Computed values

Calculations on HfRhIn5 [P4/mmm] (at 0.5 GPa) with r2SCAN meta-GGA yield an atomic volume of 21.5 Å³/atom.
Calculations on Hf₂Pb₂C [R-3m] with PET-MAD-S 1.6 (machine-learned potential) yield an atomic volume of 21.5 Å³/atom.
With rMS-RPBEl, we obtain for UCo₄Al [F-43m] an atomic volume of 12.7 Å³/atom.
Calculations on V₅Rh₆Ni [Immm] (-2% strain applied along the [100] axis) with HSE06 hybrid DFT yield an atomic volume of 12.9 Å³/atom.
Calculations on Heusler AuAgZn₂ with r2SCAN meta-GGA yield an atomic volume of 15.5 Å³/atom. When it is measured, the volume is 15.60 Å³/atom (diffraction).
Calculations on Hg4STe3 [P-43m] (-0.75% biaxial strain in the (001) plane) with DFT (PBEsol) yield an atomic volume of 32.1 Å³/atom.
Calculations on Cu2HgSnTe4 [I-42m] (+3% biaxial strain in the (100) plane) with r2SCAN meta-GGA yield an atomic volume of 30.9 Å³/atom.
Calculations on TiRuIr2 [P4/mmm] with MACE-MPA-0 (machine-learned potential) yield an atomic volume of 14.5 Å³/atom.
With DFT (PBEsol), we obtain for SnZn₄Se₅ [I4/mmm] (under 5 GPa pressure) an atomic volume of 18.8 Å³/atom.
Calculations on Ba₂SrTlO [P4/mmm] with HSE06 hybrid DFT yield an atomic volume of 31.8 Å³/atom.
Calculations on Sr₃HfZrO₇ [I4mm] with MACE-MPA-0+D3(BJ) (machine-learned potential) yield an atomic volume of 14.9 Å³/atom.
With MACE-MPA-0 (machine-learned potential), we obtain for WIr2Co [I4/mmm] an atomic volume of 14.0 Å³/atom.